InSc2N3 (space group Pmmm, no. 47) was studied in rev-vdW-DF2, where its computed widest gap in the density of states around E_F equals 0.678 eV and its computed energy separation between the highest filled and lowest empty states equals 0.678 eV. Within HSE06 hybrid DFT, Bi2PdSrO6 (space group R3, no. 146) is found to have a computed widest gap in the density of states around E_F of 2.219 eV and a computed energy separation between the highest filled and lowest empty states of 2.219 eV. A neutral Cd-on-Mg antisite (4-fold site) in Mg3CdSn2O8 (space group Imm2) (28-atom cell) was studied in B1WC, where its computed widest gap in the density of states around E_F equals 3.358 eV and its computed energy separation between the highest filled and lowest empty states equals 3.358 eV. A vanadium substitutional on silicon in Cu2SiS3 (space group Cmc21, no. 36) (1 in every 6 substituted) was studied in r2SCAN meta-GGA, where its computed widest gap in the density of states around E_F equals 0.527 eV and its computed energy separation between the highest filled and lowest empty states equals 0.127 eV. Experimentally, undoped Cu2SiS3 (Cc) has a band gap of 2.56 eV (powder). Within HSE06 hybrid DFT, a tin substitutional on bismuth in BiAgBaSe3 (space group P21/m, no. 11) (1 in every 4 substituted) is found to have a computed widest gap in the density of states around E_F of 0.669 eV, a computed energy separation between the highest filled and lowest empty states of 0.278 eV, a total spin magnetic moment of the cell of 1 μB and a maximum local spin moment of 0.200 μB. An antimony substitutional on selenium (next to 2 Mg and 2 Zn) in Zn3Mg3S4Se2 (space group Cm, no. 8) (1 in every 6 substituted) was studied in r2SCAN meta-GGA (remark: doubtful), where its computed widest gap in the density of states around E_F equals 1.067 eV. Within r²SCAN+D3(BJ), an antimony substitutional on tellurium in Mg2TeCl2 (space group R-3m, no. 166) (25% Sb substitution) is found to have a computed widest gap in the density of states around E_F of 0.977 eV and a computed energy separation between the highest filled and lowest empty states of 0.000 eV. YHOS (space group P21/m, no. 11) was studied in M06-SX, where its computed widest gap in the density of states around E_F equals 3.889 eV and its computed energy separation between the highest filled and lowest empty states equals 3.889 eV.